[r²SCAN] CuInTe2 (space group I-42d): computed band gap = 0.44 eV; vs experiment: band gap 1.06 eV
[TASK] Co4 Hf3 Si4 V1 (space group Pm, no. 6): computed band gap = 0.00 eV
[PBEsol] Cu2 V1(10-10) surface (space group P6/mmm, no. 191), 17.9 Å film: computed band gap = 0.00 eV
[TM] C1 Ga1 La3 (space group C2/m, no. 12): computed band gap = 0.00 eV
[HSE06+D3] Ca4 Cl4 O1 S3 (space group C2, no. 5): computed band gap = 2.15 eV
[r²SCAN] Al3 Rh1 Ru2(110) surface (space group P4/mmm, no. 123), 8.4 Å film: computed band gap = 0.00 eV
[r2SCAN-L] NiAgZn4, (100) film, about 13 Å thick ({001} on the underlying tetragonal axes): computed band gap = 0.00 eV
[HSEsol] B1 Rh6 Sc2 (space group Fm-3m, no. 225): computed band gap = 0.00 eV
[HSE06] V3SiC (space group Pnma): computed band gap = 0.00 eV
[TM] Ag3 Au4 In2(001) surface (space group C2/m, no. 12), 8.4 Å film: computed band gap = 0.00 eV
[r²SCAN] Hf2CuSi4 (space group Cmcm), (001) surface, 9.1 Å film: computed band gap = 0.00 eV
[r²SCAN] AlB2-type BaGa₂(11-20) surface (space group P6/mmm, no. 191), 17.5 Å film: computed band gap = 0.00 eV